Calculated properties

Rb2CdO2 in Ibam by BEEF-vdW -> calculated direct band gap 1.315 eV
ordered Mg₀.₅Zn₀.₅O in R3m, #160, +2% biaxial strain parallel to (0001) by PET-MAD-S 1.6 (machine-learned potential) -> atomic volume 12.1 A^3/atom
GaAl₃As₃Sb in P3m1, #156, -1.2% biaxial strain parallel to (0001) by B1WC -> atomic volume 23.6 A^3/atom
SnIrF₆ in R3̄, #148, same cell size and shape as PbIrF₆ by r2SCAN meta-GGA -> net magnetic moment μ 0.12 μB/atom
Sn₄ZrS₄Se₆ in P3m1, #156 by PET-OMAD-S+D3(BJ) (machine-learned potential) -> wavenumber of the lowest-lying optical phonon at the Brillouin zone centre (negative if imaginary) 18.49 cm-1
Ag₂HgGeTe₄ in I4̄2m, #121, +0.5% biaxial strain parallel to (100) by DFT (PBEsol) -> atomic volume 31.4 A^3/atom
Ti₄IrAg in P4/mmm, #123 by DFT (PBEsol) -> wavenumber of the lowest-lying optical phonon at the Brillouin zone centre (negative if imaginary) 86.97 cm-1, phonon-limited basal-plane resistivity at 300 K 20.30 μΩ cm, ρ_c (phonon-limited, 300 K) 32.61 μΩ cm, λ 0.246, mean free path l_e of conduction electrons at 300 K 7.922 nm
MnSb2 in I4/mcm by r2SCAN meta-GGA -> average DOS within approximately ±0.4 eV of the Fermi level 0.490 states/eV per atom, degree of spin polarisation around E_F -14.61 %, max. Γ phonon freq. (computed cell) 188.3 cm-1, maximum spin magnetic moment on a single atom 3.876 Bohr magnetons; vs experiment: MnSb2 (Pnnm): ordered moment 2.7 μB (for Mn, 4 K, powder neutron diffraction)
CsSbTe₂ in R3m, #160 by OFR2 -> calculated direct band gap 1.259 eV
MgSnP₂O₈ in C2/m, #12 by r²SCAN+rVV10 -> enthalpy of formation -2.48 eV per atom
TiCu₃S₄ in P4̄3m, #215 by HSE06 hybrid DFT -> wavenumber of the lowest-lying optical phonon at the Brillouin zone centre (negative if imaginary) 70.54 cm-1
CaCrF₆ in R3̄, #148 by PBEsol+SOC -> net magnetic moment μ 0.25 μB/atom
RbF₂ in I4/mmm, #139, +1% uniaxial deformation along [100] by HSE06 hybrid DFT (remark: without LO-TO splitting) -> highest-frequency Γ mode without LO–TO splitting 430 cm-1
Ra2YMoO6 in Fm-3m by GAM -> wavenumber of the lowest-lying optical phonon at the Brillouin zone centre (negative if imaginary) 84.88 cm-1
Sc₂O₂S in P3̄m1, #164 by r2SCAN meta-GGA -> calculated band-gap energy 2.42 eV
ScIn₅N₆ in P4̄m2, #115 by PET-OMat-S (machine-learned potential) -> enthalpy of formation -0.24 eV per atom
ordered Sr₀.₂₅Ca₀.₇₅S in Cmmm, #65 by r2SCAN meta-GGA -> atomic volume 24.2 A^3/atom
CsMgBeCl5 in P1 by HSE06 hybrid DFT -> B_0 7 GPa
TaIrGa₅ in P4/mmm, #123 by BEEF-vdW -> enthalpy of formation -0.14 eV per atom
Hf₂Zr₂CN in Cmmm, #65 by r2SCAN meta-GGA -> λ 0.378, mean free path l_e of conduction electrons at 300 K 5.582 nm
ScHf₂N₃ in P3̄m1, #164 by HSE06 hybrid DFT (remark: without LO-TO splitting) -> highest-frequency Γ mode without LO–TO splitting 544 cm-1
CuAgGa2O4 in P2/m by MS2 (remark: doubtful: it includes the strain energy of another functional's geometry) -> enthalpy of formation -1.27 eV per atom
GaAs in P6₃/mmc, #194 by PET-OMAD-S (machine-learned potential) (remark: without LO-TO splitting) -> highest-frequency Γ mode without LO–TO splitting 175 cm-1; vs experiment: GaAs (F-43m): highest zone-centre phonon 269.1 cm⁻¹ (polycrystal, 295 K, micro-Raman)
K2RhO2F in P-3m1 by DFT (PBEsol) (remark: doubtful) -> m_e* 4.31 mₑ
SrAg₂PbGe in C2, #5 by HSE06 hybrid DFT -> calculated band-gap energy 0.00 eV
SrZn₃Ag₂ in P6/mmm, #191 by r2SCAN meta-GGA -> electrical resistivity at 300 K 14.4 μΩ cm
AgGeSeF in P4/nmm, #129 by SevenNet-0 (machine-learned potential) -> wavenumber of the lowest-lying optical phonon at the Brillouin zone centre (negative if imaginary) -93.72 cm-1
InGa₃P₂Sb₂ in P4̄m2, #115, (001)-plane biaxial strain: -3%, cell clamped out of plane by r²SCANh -> calculated direct band gap 1.031 eV
NdRhIn₂ in Cmcm, #63 by DFT (PBEsol) -> calculated band-gap energy 0.00 eV
Fe₆ZnSi in P4/mmm, #123 by r2SCAN meta-GGA (remark: doubtful: it relaxed to a cell whose proportions differ from the given one's by over 8%) -> wavenumber of the lowest-lying optical phonon at the Brillouin zone centre (negative if imaginary) 157.8 cm-1
FeF₄ in Cmmm, #65, -0.75% uniaxial deformation along [100] by LC-ωPBE (remark: not the ground state) -> calculated band-gap energy 8.22 eV
BeZnGe₂As₄ in I4̄, #82, -0.5% uniaxial deformation along [110] by WC -> ΔE vs. the undeformed cell 0.208 meV atom⁻¹, uniaxial stress (tension positive) -0.602 GPa